Computed values

- orthorhombic Al4Co (Cmmm, orthorhombic): PBEsol+DMFT highest long-lived on-site d-electron moment in the paramagnetic (PM) phase 0.101 Bohr magnetons, maximum short-time (τ = 0) d-shell moment 1.330 Bohr magnetons, quasiparticle mass enhancement 1.170
- SbAlF6 (R-3): G0W0+BSE lowest direct exciton binding energy 1.242 eV, EX (lowest bright state) 6.819 eV, refractive index at 589 nm including excitonic effects 1.568
- tetragonal Cu4SnSb (P4mm, tetragonal): r2SCAN B0 103 GPa
- monoclinic TaMoCr2C2 (Pm, monoclinic): HSE06 B0 299 GPa
- triclinic C7H9NO6S (P-1, triclinic), 1 GPa: r2SCAN+D4 theoretical minimum direct band gap 3.507 eV
- tetragonal NiCu3Al (I4mm, tetragonal): EAM (force field) (remark: doubtful: it relaxed to a cell whose proportions differ from the given one's by over 8%) wavenumber of the lowest-lying optical phonon at the Brillouin zone centre (negative if imaginary) 124.4 cm⁻¹
- tetragonal Fe7Pd9 (I4/mmm, tetragonal), ε_biax = +0.5% in the (110) plane: PBEsol+DMFT (remark: not the ground state) highest long-lived on-site d-electron moment in the paramagnetic (PM) phase 2.846 Bohr magnetons, maximum short-time (τ = 0) d-shell moment 2.977 Bohr magnetons
- InGaPSb (P2221): WC theoretical E_gap 0.00 eV
- rhombohedral Sn7S2Se2Te3 (R-3m, rhombohedral), ε_biax = -2.4% in the (0001) plane: SG4 strain energy 6.448 meV per atom, ⟨σ∥⟩ (tension positive) -1.562 GPa
- monoclinic Hf2NbVO8F2 (Cm, monoclinic), 4 GPa: r2SCAN volume per atom 13.4 Å3/atom
- NaLiSc2S4 (P3m1), at 16 GPa: GW (G0W0@r2SCAN) theoretical E_gap 2.48 eV
- tetragonal Mg7NiO8 (P4/mmm, tetragonal): SevenNet-l3i5 (machine-learned potential) volume per atom 9.6 Å3/atom
- KV2S2O (P4/mmm): MACE-MPA-0 (machine-learned potential) volume per atom 18.9 Å3/atom
- monoclinic Mo2GeSe6 (C2/m, monoclinic): PBEsol+DMFT highest long-lived on-site d-electron moment in the paramagnetic (PM) phase 0.069 Bohr magnetons, maximum short-time (τ = 0) d-shell moment 1.737 Bohr magnetons, quasiparticle mass enhancement 1.038
- Zn3Mg3Se2Te4 (Cm): PBEsol volume per atom 28.4 Å3/atom
- tetragonal LaNiNb2O7F (P4/mmm, tetragonal): r2SCAN hole effective mass mh* harmonically averaged over directions 1.258 m_e, maximum spin magnetic moment on a single atom 1.760 Bohr magnetons
- cubic Cu3Si (Fm-3m, cubic), lattice parameters set to Fe3Si values: TM electronic DOS in a window of about ±0.2 eV centered on the Fermi energy 0.208 states/eV per atom, mean Fermi velocity ⟨vF⟩ 11.29 10⁵ m/s
- triclinic C18H12BrN3O3 (P-1, triclinic): rVV10 (remark: doubtful) electron effective mass 6.70 m_e
- lithium niobate-type ZnGeO3, 3 GPa: r2SCAN electron effective mass 0.26 m_e
- tetragonal V4W3 (I4/mmm, tetragonal): PET-OMAD-S (machine-learned potential) enthalpy of formation -0.06 eV per atom
- cubic Rb2AgYF6 (Fm-3m, cubic): HSE06 theoretical minimum direct band gap 5.075 eV, median energy of optical excitations 16.13 eV
- rhombohedral CoCrH6 (R-3, rhombohedral): HSE06 theoretical E_gap 1.34 eV
- monoclinic SbCl5 (P21/c, monoclinic): PET-MAD-S 1.6+D3(BJ) (machine-learned potential) (remark: without LO-TO splitting) top zone-centre optical mode 391 cm⁻¹
- orthorhombic YTaO4 (Cmc21, orthorhombic), -1.5% strain applied along the [001] axis: PBEsol volume per atom 12.9 Å3/atom; vs experimental value: unstrained YTaO4 (P2/c): volume 12.21 Å³/atom (diffraction)
- CuSiP2 (I-42d): PBEsol electronic DOS in a window of about ±0.2 eV centered on the Fermi energy 0.535 states/eV per atom
- hexagonal UPtIn (P-62m, hexagonal), ε_biax = +4.5% in the (10-10) plane: PBEsol lattice constant c 4.314 angstrom, volumetric mass density 14.01 g/cc, mean nearest-neighbor separation 2.815 angstrom, minimum first-shell distance around U 2.941 angstrom, first-shell U bond distance (max.) 3.439 angstrom, relative change in the (10-10) interplanar spacing -5.261 %; vs experimental value: unstrained UPtIn (Fe2P type, P-62m): c = 4.058 Å
- trigonal NbWS2Se2 (P-3m1, trigonal): PBEsol+DMFT highest long-lived on-site d-electron moment in the paramagnetic (PM) phase 0.233 Bohr magnetons, maximum short-time (τ = 0) d-shell moment 1.700 Bohr magnetons, quasiparticle mass enhancement 1.143
- tetragonal TaHf7 (I4/mmm, tetragonal): r2SCAN volume per atom 21.6 Å3/atom
- BaAt2 (P-3m1): rev-vdW-DF2 C13 7.64 GPa, C33 12.85 GPa, C44 4.95 GPa, VRH Poisson's ratio 0.310
- NaLi2WF6 (R-3): r2SCAN+rVV10 (remark: doubtful: it includes the strain energy of another functional's geometry) enthalpy of formation -2.58 eV per atom
- tetragonal ZrNi2Cu (I4/mmm, tetragonal): MS0 electronic DOS in a window of about ±0.2 eV centered on the Fermi energy 0.385 states/eV per atom, mean Fermi velocity ⟨vF⟩ 4.752 10⁵ m/s
- rhombohedral MgPSe3 (R-3, rhombohedral): r2SCAN+D3(BJ) hole effective mass mh* harmonically averaged over directions 0.853 m_e